Simulation summary

We ran r²SCAN+D3(BJ) on GeSiC<sub>2</sub> [P-6m2] (-2% uniaxial strain along [1-100]) and found that its volume is 14.8 Å³ per atom.

We ran PBEsol on NbTiN2 [P4/nmm] and found that its elastic constant C33 is 676.6 GPa, its elastic constant C44 is 121.0 GPa, its Poisson's ratio (Hill average) is 0.265, its longitudinal speed of sound in a polycrystal is 8.862 km/s, its transverse speed of sound in a polycrystal is 5.013 km/s and its elastic Debye temperature is 771.8 K.

When RbO<sub>3</sub>Cl [R3m] is calculated with r2SCAN, the mean electron mass is 1.16 electron masses.

When B2SbP [P-4m2] is calculated with PBEsol, the shear modulus (Hill average) is 111.5 GPa, the Young's modulus (Hill average) is 261.0 GPa, the highest zone-centre vibration of the computed cell is 723.4 cm⁻¹, the energy of mixing from BP and BSb in the F-43m structure is 134.4 meV/atom, the Poisson's ratio (Hill average) is 0.170 and the longitudinal speed of sound in a polycrystal is 7.495 km/s.

We ran PBE+D4 on 2H-AlN (-0.5% biaxial strain in the (10-10) plane) and found that its hole mass (harmonic mean over directions) is 0.673 m_e, its energy relative to the unstrained cell is 0.695 meV/atom and its mean in-plane stress, positive in tension is -2.035 GPa.

When TiMoC [P3m1] is calculated with r2SCAN, the resistivity times mean free path, ρλ (in the basal plane) is 36.30 10⁻¹⁶ Ω m² and the resistivity times mean free path, ρλ (along c) is 28.40 10⁻¹⁶ Ω m².

We ran PBEsol on CdS [P6<sub>3</sub>/mmc] (remark: without LO-TO splitting) and found that its top optical phonon is 264 cm⁻¹. Experimentally, CdS (F-43m) has a highest zone-centre phonon of 246 cm⁻¹ (film, 4.1 nm, 100 K, in situ resonant Raman).

We ran HSEsol on MgO [Fm-3m] (at 3 GPa) and found that its calculated band gap is 6.60 eV. Measurements on MgO (rock-salt, Fm-3m) at ambient pressure find a band gap of 7.8 eV (approximate).

We ran rev-vdW-DF2 on 2H graphite (C) and found that its volume is 8.7 Å³ per atom. As measured, C (P63/mmc) has a volume of 8.82 Å³/atom (diffraction).

We ran PBEsol on NaSnAs [P6<sub>3</sub>mc] (on the lattice of NaSnP) and found that its calculated smallest direct gap is 1.157 eV. When unstrained NaSnAs (P63mc) is measured, the smallest direct gap is 0.76 eV (powder, diffuse reflectance).

When Zn<sub>2</sub>STe [P-4m2] (+2.4% biaxial strain in the (001) plane) is calculated with HSE06@PBE, the calculated band gap is 1.87 eV. Experiment gives unstrained ZnS0.5Te0.5 (alloy) a band gap of 2.36 eV.

When Os [P63/mmc] (+1.6% biaxial strain in the (0001) plane, other dimensions held) is calculated with PBEsol+SOC, the calculated band gap is 0.00 eV. Experimentally, unstrained Os (P63/mmc) has a band gap of 0 eV (a metal, no gap).

We ran PBEsol on PdTe<sub>2</sub> [P-3m1] (at 0.5 GPa) and found that its volume is 23.7 Å³ per atom. In experiments on PdTe2 (P-3m1) at ambient pressure, the volume is 23.90 Å³/atom (113 K, diffraction).

We ran PBEsol on SrCaCd4P4 [C2/m] and found that its bulk modulus is 62 GPa.

We ran PET-OMAD-S (machine-learned potential) on NaLi<sub>5</sub>Sb<sub>2</sub> [P3m1] and found that its energy of formation is -0.60 eV per atom.

When hexagonal K<sub>3</sub>Sb is calculated with r2SCAN, the volume is 43.0 Å³ per atom. As measured, it has a volume of 42.02 Å³/atom (diffraction).

When CaGa [Cmcm] is calculated with r2SCAN, the volume is 26.0 Å³ per atom.

We ran PBEsol on TaGeC2 [R3m] and found that its density of states within about 0.2 eV of the Fermi level is 0.336 states/eV per atom, its mean Fermi velocity is 4.465 10⁵ m/s, its shear modulus (Hill average) is 84.96 GPa, its Young's modulus (Hill average) is 220.5 GPa, its elastic constant C11 is 353.5 GPa and its elastic constant C12 is 108.1 GPa.

We ran r²SCAN+D3(BJ) on cubic BaSnO<sub>3</sub> and found that its mean electron mass is 0.20 electron masses. When BaSnO3 (cubic perovskite, Pm-3m) is measured, the electron mass is 0.19 m_e (film, 1.6e+19 carriers per cm³, at or below this carrier density).

When NaZnP [F-43m] is calculated with PET-OMat-S (machine-learned potential), the bulk modulus is 47 GPa.

We ran PBEsol on C15 ZrV2 [Fd-3m] and found that its volume is 15.9 Å³ per atom. Experimentally, it has a volume of 17.23 Å³/atom (diffraction).

When HfZr3C4 [P4/mmm] is calculated with PBE (remark: doubtful: it includes the strain energy of another functional's geometry), the energy of formation is -0.96 eV per atom.

We ran PBEsol on Cd2MgS2Se [I-4m2] and found that its energy of formation is -0.86 eV per atom.

When TaV<sub>2</sub>B<sub>6</sub> [R-3m] is calculated with PET-OMAD-S (machine-learned potential), the shear modulus (Hill average) is 214.1 GPa, the Young's modulus (Hill average) is 505.1 GPa, the highest zone-centre vibration of the computed cell is 941.5 cm⁻¹, the energy of mixing from TaB2 and VB2 in the P6/mmm structure is 21.16 meV/atom, the Poisson's ratio (Hill average) is 0.179 and the longitudinal speed of sound in a polycrystal is 8.366 km/s.

We ran GFN1-xTB (tight binding) on fluorite-type CoSi<sub>2</sub> [Fm-3m] (at 5 GPa) and found that its lowest optical phonon at the zone centre (negative if imaginary) is 336.2 cm⁻¹.

We ran PBEsol on cubic AlP (at 0.5 GPa) and found that its volume is 20.4 Å³ per atom.

When MgZn<sub>2</sub>SeTe<sub>2</sub> [I-4m2] is calculated with PBEsol, the static permittivity is 10.2.

We ran HSE06@PBE on c-BP (+1.5% uniaxial strain along [111], other dimensions held) and found that its calculated band gap is 1.94 eV. As measured, unstrained BP (zinc blende, F-43m) has a band gap of 2.02 eV (single crystal, 298 K, indirect, photo-emf at Au contact).

When VGeSi [I4mm] is calculated with PBEsol, the energy of formation is -0.35 eV per atom.

We ran r2SCAN on Li [Im-3m] and found that its resistivity at 300 K is 9.9 μΩ cm. In experiments on Li (Im-3m), the resistivity is 9.32 μΩ cm (295 K, ideal, residual resistivity subtracted).

We ran PBEsol on HAlO2 [Pmn21] and found that its bulk modulus is 180 GPa. In the lab, it shows a bulk modulus of 162.9 GPa (single crystal, Brillouin scattering).

When zincblende ZnO (at 5 GPa) is calculated with GW (G₀W₀@PBEsol), the calculated band gap is 1.92 eV. Measurements on ZnO (zinc blende, F-43m) at ambient pressure find a band gap of 3.27 eV.